Calculated properties

We ran r²SCAN on tetragonal ordered W0.5Mo0.5O3 (P4cc, #103) and found that its formation energy is -2.20 eV per atom.
When wurtzite GaP (P63mc) is calculated with GGA-PBEsol, the elastic constant C33 is 189.6 GPa and the elastic constant C44 is 42.45 GPa.
When rhombohedral antimony (at 2 GPa) is calculated with GGA-PBE, the lattice constant a is 4.335 Å, the lattice constant c is 11.11 Å, the density is 6.707 g/cm³, the mean distance to the nearest neighbour is 2.940 Å, the shortest distance from Sb to its first shell of neighbours is 2.940 Å and the longest distance from Sb to its first shell of neighbours is 2.940 Å. Experiment gives Sb (R-3m) at ambient pressure a = 4.308, c = 11.274 Å and a density of 6.69 g/cm³ (300 K).
We ran RPBE on Tl2CS (R-3m) and found that its density of states at the Fermi level is 0.537 states/eV per atom and its mean Fermi velocity is 5.994 10⁵ m/s.
We ran r²SCAN on hexagonal Zn2Th (P6/mmm, #191) (+2.4% shear strain between [1-100] and [11-20]) and found that its lowest optical phonon at the zone centre (negative if imaginary) is 111.2 cm⁻¹.
When Nb5N6 (P63/mcm) is calculated with GGA-PBEsol, the lattice constant a is 5.179 Å, the lattice constant c is 10.31 Å, the density is 7.608 g/cm³ and the mean distance to the nearest neighbour is 2.138 Å. In the lab, Nb5N6 (P63/mcm) shows a = 5.193, c = 10.38 Å (diffraction).
When Heusler Co2FeGe (at 10 GPa) is calculated with LDA (remark: doubtful), the density of states within about 0.2 eV of the Fermi level is 1.018 states/eV per atom and the spin polarisation near the Fermi level is -59.72 %.
When rhombohedral ordered Ge0.5Si2.5N4 (R-3m, #166) (at 6 GPa) is calculated with HSE06@PBE, the calculated band gap is 3.81 eV.
When Cu2CdSiSe4 (I-4) is calculated with PET-MAD-S 1.6 (machine-learned potential) (remark: without LO-TO splitting), the highest zone-center phonon is 371 cm⁻¹.
We ran MACE-MPA-0 (machine-learned potential) on tetragonal NiPtRb4H4 (P4/mmm, #123) and found that its shear modulus (Hill average) is 6.20 GPa, its Young's modulus (Hill average) is 16.21 GPa, its elastic constant C11 is 26.44 GPa, its elastic constant C12 is 13.00 GPa, its elastic constant C13 is 6.41 GPa and its elastic constant C33 is 22.92 GPa.
When orthorhombic ordered Zr0.5Ti0.5Si0.5Ge0.5 (Pmmm, #47) is calculated with PET-OMAD-S (machine-learned potential) (remark: without LO-TO splitting), the highest zone-center phonon is 345 cm⁻¹.
When CuPt-ordered InAs0.5Sb0.5 (-1.6% biaxial strain in the (11-20) plane) is calculated with GGA-PBEsol, the lattice constant a is 4.421 Å, the lattice constant c is 21.53 Å, the density is 5.745 g/cm³, the mean distance to the nearest neighbour is 2.663 Å, the shortest distance from As to its first shell of neighbours is 2.615 Å and the longest distance from As to its first shell of neighbours is 2.689 Å.